{"compound": "Sn6Se2TeS3", "space_group": "#5", "method": "LDA", "remark": "doubtful: it includes the strain energy of another functional's geometry", "formation energy referenced to the Immm phases of Sn3SeTe2 and Sn3SeS2 [meV/atom]": 24.3}
{"compound": "ordered Ge0.25Si0.75", "space_group": "#115", "system": "+2.4% [100] uniaxial strain", "method": "GFN1-xTB (tight binding)", "average volume per atom [Å^3/atom]": 22.8}
{"compound": "MgZn2Se3", "space_group": "Cm", "method": "r2SCAN+D3(BJ)", "harmonic mean of the directional hole effective masses [m_e]": 0.387, "formation energy referenced to the R3m phases of MgSe and ZnSe [meV/atom]": 14.41}
{"compound": "PbSi7C8", "space_group": "F-43m", "method": "r2SCAN", "lowest zone-center optical phonon frequency (negative if imaginary) [cm-1]": 137.3, "average lattice thermal conductivity at 300 K [W m⁻¹ K⁻¹]": 117.7, "isotropic average of the lattice thermal conductivity tensor at 300 K in the absence of isotopic disorder [W m⁻¹ K⁻¹]": 126.6}
{"compound": "Mo3In", "space_group": "#65", "system": "in the Nb3In lattice", "method": "LAK", "density of states within about 0.2 eV of the Fermi energy [states/eV per atom]": 0.642, "Fermi-surface average of vF [10⁵ m/s]": 4.769}
{"compound": "Cu2In3", "space_group": "#164", "system": "in the Ni2In3 lattice", "method": "PBEsol", "density of states within about 0.2 eV of the Fermi energy [states/eV per atom]": 0.345}
{"compound": "Ba3S2Te", "space_group": "P-3m1", "method": "HSE06", "calculated minimum direct band gap [eV]": 2.594}
{"compound": "Ba2AsTaO6", "space_group": "#225", "method": "r2SCAN+rVV10", "harmonic mean of the directional hole effective masses [m_e]": 0.322}
{"compound": "Li2ZnSnSeTe3", "space_group": "Cm", "method": "optB88-vdW", "remark": "doubtful: it includes the strain energy of another functional's geometry", "heat of formation [eV per atom]": -0.63}
{"compound": "MgHg3S2Te2", "space_group": "Amm2", "method": "PET-OMAD-S (machine-learned potential)", "bulk elastic modulus [GPa]": 46}
{"compound": "Pd2InAl", "space_group": "P4/mmm", "method": "SevenNet-l3i5 (machine-learned potential)", "average volume per atom [Å^3/atom]": 16.6}
{"compound": "LiFeZrSnO6", "space_group": "#146", "method": "PBEsol", "remark": "not the ground state", "bulk elastic modulus [GPa]": 138}
{"compound": "ordered MoGe0.5Si1.5", "space_group": "#5", "system": "in the Ti2GeSi3 lattice", "method": "optB88-vdW", "calculated band gap [eV]": 0.00}
{"compound": "Ba2Cl5", "space_group": "#72", "method": "HSE06", "heat of formation [eV per atom]": -2.24}
{"compound": "WC-type niobium nitride", "system": "uniaxial ε_[11-20] = -3%, ε⊥ = 0", "method": "r2SCAN", "density of states within about 0.2 eV of the Fermi energy [states/eV per atom]": 0.079, "ΔE vs. the undeformed cell [meV/atom]": 19.70, "uniaxial stress (tension positive) [GPa]": -20.22}
{"compound": "Ru2Rh", "space_group": "C2/c", "system": "on the lattice of Ru2Ni", "method": "PBEsol", "electrical resistivity at 300 K [micro-ohm cm]": 7.3}
{"compound": "wurtzite-stannite Cu2HgGeS4", "space_group": "Pmn21", "method": "PBEsol", "heat of formation [eV per atom]": -0.34}
{"compound": "Ga3AlAs2Bi2", "space_group": "Pmm2", "method": "PET-OMat-S (machine-learned potential)", "remark": "without LO-TO splitting", "highest-frequency Γ mode without LO–TO splitting [cm-1]": 311}
{"compound": "Cd2AsI", "space_group": "#122", "system": "external pressure of 3 GPa", "method": "HSE06", "lowest zone-center optical phonon frequency (negative if imaginary) [cm-1]": 21.64}
{"compound": "MoRu3", "space_group": "#139", "method": "r2SCAN", "in-plane ρλ product [10⁻¹⁶ Ω m²]": 6.080, "ρλ along the c-axis [10⁻¹⁶ Ω m²]": 5.632}
{"compound": "beta-rubidium silanide", "method": "GW (G₀W₀@r2SCAN)", "calculated band gap [eV]": 4.04}
{"compound": "ScIn2N3", "space_group": "#164", "system": "-1.5% (0001) biaxial strain, out-of-plane dimension fixed", "method": "PBE0", "calculated band gap [eV]": 3.07}
{"compound": "kesterite Cu2ZnGeS4", "space_group": "I-4", "system": "+3% biaxial strain in the (110) plane", "experiment": "unstrained Cu2ZnGeS4 (I-4): a = 5.342, c = 10.51 Å (X-ray diffraction); unstrained Cu2ZnGeS4 (tetragonal): density = 4.3561 g/cm³ (calculated from X-ray cell)", "method": "HSE06", "lattice parameter c [Å]": 10.88, "mass density [g/cm³]": 4.147, "mean nearest-neighbour (NN) spacing [Å]": 2.293, "d_min(Zn–first shell) [Å]": 2.367, "longest Zn–neighbour distance in the first coordination sphere [Å]": 2.386, "lattice strain Δd/d0 of the (110) planes [%]": -1.939}
{"compound": "Ga2AlPAs2", "space_group": "#44", "method": "HSE12", "calculated band gap [eV]": 2.31}